Simulation summary

| Compound | Symmetry | Method | Remark | Result | measured |
|---|---|---|---|---|---|
| 10H-SiC | P3m1 | HSE06 | - | calculated energy gap 2.9 eV | SiC (4H, P63mc): band gap 3.26 eV (below 5 K) |
| AuCs₂Sb | Fm3̄m, No. 225 | PBE | - | ρ 5.20 g/cm³; E_compound − E_competing phases 519 meV/atom; atomisation energy per atom 1.79 eV/atom; density of states at the Fermi level 1.17 per eV per atom | - |
| UIn₂Ba₃O₉ | P3̄m1, No. 164 | r²SCAN | - | magnetic moment 0.0 μB per atom | - |
| chalcopyrite copper aluminium ditelluride | - | HSE06 with spin-orbit coupling | - | HSE06 direct–fundamental gap difference including SOC 0.02 eV; Eg(HSE06) − Eg(HSE06+SOC) 0.23 eV | - |
| CsAg(NO3)2 | C2/m | r²SCAN+rVV10 | - | enthalpy of formation -0.7 eV/atom | - |
| CuSi₂BN₄ | I4̄2m, No. 121 | r²SCAN | - | magnetic moment 0.0 μB per atom | - |
| Na2PdC2 | P-3m1 | r²SCAN+rVV10 | - | magnetic moment 0.0 μB per atom | - |
| IrSn₂CsS₆ | C2/m, No. 12 | PBE | - | ρ 4.11 g/cm³; atomisation energy per atom 3.96 eV/atom | - |
| MnNi₂O₄ | Imma, No. 74 | r²SCAN+U | the magnetic order is undecided | magnetic moment 0.1 μB per atom | - |
| GaCuCoHf | P3m1, No. 156 | r²SCAN | - | ρ 10.91 g/cm³; E_compound − E_competing phases 34 meV/atom; atomisation energy per atom 4.82 eV/atom; density of states at the Fermi level 0.24 per eV per atom | - |
| Cs2O | Fd-3m | r²SCAN+rVV10 | - | V/N 32 Å³/atom | Cs2O (R-3m): volume 33.10 Å³/atom (diffraction) |
| YLuCl₆ | Amm2, No. 38 | r²SCAN | - | V/N 25 Å³/atom | - |